First-principles data

crystal & symmetry & system & lab value & functional & remark & result \\
\hline
Gd1 N2 Y1 & P-6m2 & at a pressure of 10 GPa & - & HSEsol & - & maximum site-projected spin moment 6.849 μ_B \\
Fe6 Se5 Te1 & R3 & at a pressure of 2 GPa & - & PBE & - & maximum site-projected spin moment 2.721 μ_B \\
SrGd2ZnSe5 & I4/mcm & - & - & PBE+U & - & maximum site-projected spin moment 6.880 μ_B \\
Al1 La2 O6 Ru1 & I4/m & - & - & HSE03 & doubtful: the run may have ended in a false, metastable or unconverged electronic or spin state & maximum site-projected spin moment 0.608 μ_B \\
huntite-type YFe3B4O12 & R32 & - & - & PBE+U & - & maximum site-projected spin moment 4.360 μ_B \\
Bi1 Eu2 P1 Sr1 & P4/mmm & same cell size and shape as Ba2SrPBi & - & PBE & - & maximum site-projected spin moment 6.643 μ_B \\
thallium pyrovanadate & P-3m1 & - & - & r2SCAN & - & maximum site-projected spin moment 0.000 μ_B \\
Cu1 F6 Li3 & P2_1/c & - & - & HSE06 & - & maximum site-projected spin moment 1.199 μ_B \\
Ag7 O6 V1 & R3 & - & - & r2SCAN & - & maximum site-projected spin moment 0.000 μ_B \\
Gd2 Li2 Si3 & Cmcm & - & - & PBE+U & - & maximum site-projected spin moment 6.940 μ_B \\
Ba3 Cr1 Ir2 O9 & P6_3/mmc & - & - & r2SCAN & - & maximum site-projected spin moment 2.710 μ_B \\
Mo1 Te4 Ti1 & P4/mmm & -0.75% (001) biaxial strain & - & HSE06 & - & maximum site-projected spin moment 1.872 μ_B \\
Ca1 Fe2 Hf1 O6 & R32 & - & - & PBEsol & - & maximum site-projected spin moment 2.500 μ_B \\
As2 Li1 Ni1 O7 & P2_1 & - & - & PBE+U & - & maximum site-projected spin moment 1.430 μ_B \\
hexagonal perovskite rubidium nickel trichloride & - & +1% [0001] uniaxial strain & unstrained RbNiCl3 (P63/mmc): ordered moment = 1.3 μB (for Ni, extrapolated to 0 K, neutron diffraction) & r2SCAN & - & maximum site-projected spin moment 1.575 μ_B; strain-induced change in total energy 0.330 meV/atom; uniaxial stress (+ tensile, − compressive) 0.584 GPa \\
O8 Pb1 V1 Y3 & Cmcm & - & - & PBE+U & - & maximum site-projected spin moment 0.000 μ_B \\
Co1 F4 Li1 & P2_1/c & uniaxial ε_[100] = +2%, ε⊥ = 0 & unstrained Co1 F4 Li1 (P21/c): ordered moment = 3.62 μB (for Co, 2 K, neutron powder diffraction) & PBE & not the ground state & maximum site-projected spin moment 3.115 μ_B; strain-induced change in total energy 0.518 meV/atom; uniaxial stress (+ tensile, − compressive) 1.540 GPa \\
Mg1 Mn1 O8 Ru3 & P6_3mc & - & - & PBE+U & - & maximum site-projected spin moment 4.520 μ_B \\
Hf1 Mo1 Se4 & P-4m2 & - & - & PBE & - & maximum site-projected spin moment 1.691 μ_B \\
H4FeO2Cl2 & C2/m & - & - & HSEsol & - & maximum site-projected spin moment 3.672 μ_B \\
Cu10 Eu1 P4 & C2/m & - & - & PBE+U & - & maximum site-projected spin moment 6.710 μ_B \\
Cd1 Cr1 O3 & Pnma & - & - & PBE+U & - & maximum site-projected spin moment 2.120 μ_B \\
Mn1 Rb2 S2 & Ibam & - & - & r2SCAN & - & maximum site-projected spin moment 4.351 μ_B \\
Gd2CuO4 & I4/mmm & on the lattice of Pr2CuO4 & - & PBEsol & - & maximum site-projected spin moment 6.774 μ_B \\
Cd1 Cu1 O7 V2 & C2 & - & - & PBEsol & doubtful: the run may have ended in a false, metastable or unconverged electronic or spin state & maximum site-projected spin moment 0.000 μ_B \\
Mn2 O9 Sr3 V1 & R-3m & - & - & PBE+U & - & maximum site-projected spin moment 3.510 μ_B \\
TlCr3TaO9 & P-6c2 & - & - & r2SCAN & - & maximum site-projected spin moment 1.950 μ_B \\
Ge2 Ni1 O7 Pb2 & P2_12_12 & - & - & PBE+U & - & maximum site-projected spin moment 1.800 μ_B \\
NiAs2O6 & P-31m & - & ordered moment = 2.11 μB (for Ni) & LDA+U & - & maximum site-projected spin moment 1.815 μ_B \\
Li4 Nb3 O16 V5 & Cm & - & - & r2SCAN & - & maximum site-projected spin moment 2.250 μ_B \\
iron thiophosphate & C2/m & - & ordered moment = 4.52 μB (monoclinic layered, single crystal, for Fe, 2 K, single-crystal neutron diffraction) & HSE06 & - & maximum site-projected spin moment 3.561 μ_B \\
KTl6VO6 & R-3m & - & - & r2SCAN & - & maximum site-projected spin moment 0.000 μ_B \\